{"formula": "hexagonal CoWP₂", "sg": "#194", "xc": "HSE06", "calculated energy band gap [eV]": 0.00}
{"formula": "tetragonal Al₂Se₅", "sg": "#87", "case": "+1% [100] uniaxial strain", "xc": "HSE06", "calculated energy band gap [eV]": 2.33}
{"formula": "YSc3In2N6", "sg": "P3m1", "xc": "HSEsol", "calculated energy band gap [eV]": 1.42}
{"formula": "NOClF4", "sg": "I4cm", "case": "at 4.5 GPa", "xc": "DSH", "calculated energy band gap [eV]": 6.51}
{"formula": "ZnCd5O6", "sg": "R32", "xc": "HSE06", "calculated energy band gap [eV]": 1.16, "measured": "ZnCd5O6 (alloy, Fm-3m): optical gap = 2.88 eV (film, optical absorption)"}
{"formula": "tetragonal BaPtSnGe₂", "sg": "#107", "xc": "WC", "calculated energy band gap [eV]": 0.00}
{"formula": "MoCu2", "sg": "Fd-3m", "case": "on the lattice of MoNi2", "xc": "HSE06", "calculated energy band gap [eV]": 0.00}
{"formula": "orthorhombic NbVO₅", "sg": "#31", "case": "(001) in-plane biaxial strain of +1.6%", "xc": "HSE06", "calculated energy band gap [eV]": 3.32}
{"formula": "TiNi3Li2", "sg": "P4/mmm", "xc": "PBEsol", "calculated energy band gap [eV]": 0.00}
{"formula": "triclinic copper metavanadate (CuV₂O₆)", "sg": "#2", "case": "-1% [001] uniaxial strain", "xc": "HSEsol", "calculated energy band gap [eV]": 3.35}
{"formula": "cubic carbon ditelluride (CTe₂)", "sg": "#205", "case": "under an applied pressure of 6 GPa", "xc": "B3LYP", "calculated energy band gap [eV]": 1.10}
{"formula": "TaGaP", "sg": "P4/nmm", "case": "on the lattice of TaSiP", "xc": "HSE06", "calculated energy band gap [eV]": 0.00}
{"formula": "rhombohedral Ga₄NAs₂P", "sg": "#160", "xc": "HSE06", "calculated energy band gap [eV]": 0.00}
{"formula": "tetragonal HfCuGeSi", "sg": "#129", "xc": "MS-B86bl", "calculated energy band gap [eV]": 0.00}
{"formula": "A15 tungsten", "case": "(001) in-plane biaxial strain of +0.75%", "xc": "mBEEF", "calculated energy band gap [eV]": 0.00, "measured": "unstrained W (β, Pm-3n): band gap = 0 eV (a metal, no gap)"}
{"formula": "tetragonal Tl₂PBi", "sg": "#122", "case": "constrained to the In₂PBi lattice", "xc": "r²SCAN", "calculated energy band gap [eV]": 0.00}
{"formula": "alpha-Ti", "sg": "P63/mmc", "case": "+2.4% biaxial strain in the (10-10) plane, other dimensions held", "xc": "LDA (VWN)", "calculated energy band gap [eV]": 0.00, "measured": "unstrained Ti (P63/mmc): band gap = 0 eV (a metal, no gap)"}
{"formula": "rhombohedral HgCd₃S₃Te", "sg": "#160", "case": "constrained to the HgZn₃S₃Te lattice", "xc": "HISS", "calculated energy band gap [eV]": 0.56}
{"formula": "MoCu4", "sg": "I4/mmm", "xc": "optB88-vdW", "calculated energy band gap [eV]": 0.00}
{"formula": "Ba2La2Ag2SeS5", "sg": "Cm", "case": "on the lattice of Sr2La2Ag2SeS5", "xc": "DD-r2SCANH+SOC", "calculated energy band gap [eV]": 2.25}
{"formula": "tetragonal Ba₂IrO₄", "sg": "#139", "case": "(110) in-plane biaxial strain of -0.5%", "xc": "HSE06", "calculated energy band gap [eV]": 0.00, "measured": "Ba2IrO4 (I4/mmm): band gap = 0.11 eV (film, 295 K, optical absorption edge)"}
{"formula": "monoclinic CsRbPb₂STe₂", "sg": "#8", "xc": "LDA", "calculated energy band gap [eV]": 0.86}
{"formula": "tetragonal B₂NP", "sg": "#115", "case": "under an applied pressure of 8 GPa", "xc": "PBEsol", "calculated energy band gap [eV]": 0.22}
{"formula": "Sr2ZnPbTe4", "sg": "P2/m", "xc": "HISS+SOC", "calculated energy band gap [eV]": 1.13}